Computed values

crystal & symmetry & system & experimental value & method & remark & result \\
\hline
Ruddlesden-Popper Sr$_{2}$SnO$_{4}$ & I4/mmm, tetragonal & (001)-plane biaxial strain: +1% & - & DFT-PBEsol & - & volume 15.0 Å³/atom \\
Pb$_{2}$ZrTiO$_{6}$ & Amm2, orthorhombic & - & - & DFT-PBEsol & - & reciprocal of the direction-averaged inverse hole effective mass 0.538 m_0 \\
Ga$_{3}$Al$_{3}$P$_{5}$As & P3m1, trigonal & - & - & DFT-HSE06 & - & calculated direct band gap 2.120 eV \\
BaWO3 & Pm-3m & - & - & PET-OMAD-S (machine-learned potential) & - & longitudinal wave speed c$_{L}$ in a polycrystal 5.750 km s⁻¹; isotropic aggregate V$_{S}$ 2.925 km s⁻¹; Debye temperature from elastic wave velocities 414.3 K \\
BiSbTe$_{3}$ & - & two-dimensional structure & - & DFT-HSE06 & doubtful & electron affinity χ 4.26 eV \\
BrF$_{3}$ & Cmc2$_{1}$, orthorhombic & - & volume = 16.07 Å³/atom (diffraction) & rev-vdW-DF2 & doubtful & volume 16.3 Å³/atom \\
Ag4AlVO6 & F222 & +3% uniaxial strain along [010], other dimensions held & - & DFT-PBE & - & strain energy per atom 2.613 meV atom⁻¹; σ (uniaxial, tension positive) 2.519 GPa \\
SnSiO4 & Cmmm & +0.5% uniaxial strain along [001] & - & PET-OMat-S (machine-learned potential) & - & volume 10.2 Å³/atom \\
CoAgSb4 & P21/c & - & - & SevenNet-l3i5 (machine-learned potential) & - & Hill shear modulus 16.06 GPa; Hill-averaged Young's modulus 44.81 GPa; Poisson's ratio (Hill) 0.396; longitudinal wave speed c$_{L}$ in a polycrystal 3.455 km s⁻¹; isotropic aggregate V$_{S}$ 1.436 km s⁻¹; Debye temperature from elastic wave velocities 169.5 K \\
Ag5Pb2O6 & P-31m & -1.5% biaxial strain in the (11-20) plane & unstrained Ag5Pb2O6 (hexagonal layered, Kagome silver layers, P-31m): a = 5.932, c = 6.41 Å (powder, diffraction) & DFT-PBE & - & lattice parameter a 6.018 Å; c lattice constant 6.405 Å; density 8.534 g/cm3; mean nearest-neighbour distance 2.169 Å; minimum first-shell distance around Pb 2.271 Å; distance from lead to the furthest atom in its first coordination sphere 2.286 Å \\
TiWZn6 & P4/mmm & +2% biaxial strain in the (001) plane & - & DFT (LDA) & - & volume 13.8 Å³/atom \\
NiFe & P$\bar{6}$m2, hexagonal & - & NiFe (P4/mmm): volume = 11.49 Å³/atom (diffraction) & LAK & - & volume 11.9 Å³/atom \\